First-principles data

| formula | symmetry | system | theory | remark | result | lab value |
|---|---|---|---|---|---|---|
| CaLa2S4 | I-42d | +2% (001) biaxial strain | GGA-PBEsol | - | ε(0) 21.8 | - |
| ordered In0.5Ga0.5AlO3 | Cm | - | SevenNet-l3i5 (machine-learned potential) | - | bulk modulus K 154 GPa | - |
| PtNi2Si6 | I4/mmm | at 4.5 GPa | r²SCAN | - | density of states within about 0.2 eV of the Fermi energy 0.257 states/eV per atom | - |
| HfTiO4 | P-4m2 | at 20 GPa | GGA-PBEsol | - | calculated direct band gap 2.472 eV | - |
| CdHgZn2S4 | Cm | - | GGA-PBE | - | hole effective mass (harmonic mean over directions) 0.305 mₑ; VRH shear modulus G 22.18 GPa; VRH Young's modulus 59.04 GPa; ν_VRH 0.331; polycrystalline longitudinal sound velocity 4.142 km/s | - |
| W2MoO9 | P-3m1 | - | GGA-PBE | doubtful: it includes the strain energy of another functional's geometry | E_f -2.02 eV per atom | - |
| ordered GeZr0.5Ti0.5O3 | Amm2 | - | DFT-LDA | doubtful: it includes the strain energy of another functional's geometry | E_f -2.54 eV per atom | - |
| CuPb4Se4S4 | R3m | +2.4% biaxial strain in the (0001) plane | PET-MAD-S 1.6 (machine-learned potential) | - | energy difference ΔE with respect to the unstrained lattice 6.348 meV/atom; average in-plane normal stress (+ tensile, − compressive) 1.527 GPa | - |
| Mo2SeTe3 | P3m1 | -1% biaxial strain in the (0001) plane | GW (G0W0@PBE) | - | calculated band gap 1.02 eV | - |
| PtS | - | two-dimensional crystal | rev-vdW-DF2 | - | softest optical mode frequency at q = 0 (negative if unstable) 121.4 1/cm | - |
| S3Se3Sn2V | P3m1 | - | PBE+D3(BJ) | - | E_f -0.52 eV per atom | - |
| HfN3TiZr | P3m1 | +1% (0001) biaxial strain | GGA-PBEsol | - | density of states within about 0.2 eV of the Fermi energy 0.344 states/eV per atom; energy difference ΔE with respect to the unstrained lattice 3.058 meV/atom; average in-plane normal stress (+ tensile, − compressive) 4.644 GPa | - |
| BiC2Ta | R3m | - | PBE+D3(BJ) | - | hole effective mass (harmonic mean over directions) 0.684 mₑ | - |
| Mo2Pd3 | Cmcm | - | GGA-PBE | doubtful: the average over energy may be far from the value at the Fermi level itself, and can even change the other way | density of states within about 0.4 eV of the Fermi energy 0.845 states/eV per atom | - |
| ordered Zr0.2Ti0.8N | R-3m | - | PET-OMat-S (machine-learned potential) | - | elastic constant C44 167.7 GPa | - |
| S4SnSr2 | Ama2 | - | GGA-PBEsol | - | calculated band gap 2.36 eV | - |
| Ag2Au3In2Sn2 | Imm2 | - | GGA-PBEsol | doubtful: it includes the strain energy of another functional's geometry | E_f -0.11 eV per atom | - |
| Mn4Te3Se | Pm-3m | - | GGA-PBEsol | not the ground state | density of states within about 0.2 eV of the Fermi energy 0.688 states/eV per atom; spin polarization P close to the Fermi level -37.36 %; maximum site-projected spin moment 3.938 μ_B | - |
| CoNiTiY | Pmc21 | - | GGA-PBE | - | E_f -0.21 eV per atom | - |
| Fe2GeSi | P-6m2 | +3% biaxial strain in the (0001) plane, other dimensions held | GGA-PBE | - | density of states within about 0.4 eV of the Fermi energy 0.864 states/eV per atom; spin polarization P close to the Fermi level -55.64 %; maximum site-projected spin moment 1.226 μ_B | - |
| CSiTa | Fdd2 | at p = 1.5 GPa | GGA-PBE | doubtful | b lattice parameter 7.282 Å; average nearest-neighbor distance at the 3-coordinate Ta site 2.262 Å | - |
| BrTa2 | C2/m | with the lattice vectors of Ta2Cl | r²SCAN | - | density of states within about 0.2 eV of the Fermi energy 0.632 states/eV per atom; avg. Fermi velocity v_F 4.334 10⁵ m/s | - |
| galena (PbS) | - | initial structure: rock salt | r²SCAN+rVV10 | - | VRH shear modulus G 33.11 GPa; VRH Young's modulus 84.06 GPa; elastic constant C11 148.8 GPa; elastic constant C12 16.74 GPa; elastic constant C44 20.05 GPa; ν_VRH 0.269 | shear modulus = 31.9 GPa (295 K, Voigt-Reuss-Hill average of measured elastic constants), Young's modulus = 84 GPa (cubic, 293 K, polycrystal average from single-crystal data), C11 = 127 GPa (rock salt, 300 K), C12 = 29.8 GPa (cubic), C44 = 24.8 GPa (cubic), Poisson's ratio = 0.276 (isotropic average of measured elastic constants) |
| δ-Ga2O3 | - | - | GGA-PBEsol | - | V/N 10.0 Å3/atom | Ga2O3 (C2/m): volume = 10.44 Å³/atom (273 K, diffraction) |
| AgBS2 | Pmc21 | - | PET-MAD-S 1.6 (machine-learned potential) | doubtful: it includes the strain energy of another functional's geometry | E_f -0.31 eV per atom | - |
| MgO3Ti | C2/m | +4.5% (001) biaxial strain | MACE-MPA-0+D3(BJ) (machine-learned potential) | - | V/N 11.1 Å3/atom | unstrained MgO3Ti (R-3): volume = 10.26 Å³/atom (diffraction) |
| MnSe | R-3m | +2% biaxial strain in the (11-20) plane | DFT-LDA | - | magnetic moment per atom 0.00 μ_B/atom | - |
| ordered W0.5Mo0.5Se2 | P-6m2 | - | DFT-LDA | - | V/N 19.4 Å3/atom | - |
| BiSbTe3 | - | two-dimensional crystal, both in-plane lattice constants changed by +3% | GGA-PBEsol | - | conduction band minimum below the vacuum level 4.82 eV | - |
| HfO8SiZr2 | I-42m | with the lattice vectors of HfTiZr2O8 | GGA-PBEsol | - | mean NN distance 1.902 Å; average nearest-neighbor distance at the 4-coordinate Si site 1.689 Å | - |
| BiTaSe4 | P2/m | - | DFT-LDA | - | V/N 24.3 Å3/atom | - |
| ordered Ga0.5Al0.5Sb | P3m1 | +1.5% [1-100] uniaxial strain | DFT-LDA | - | V/N 28.5 Å3/atom | - |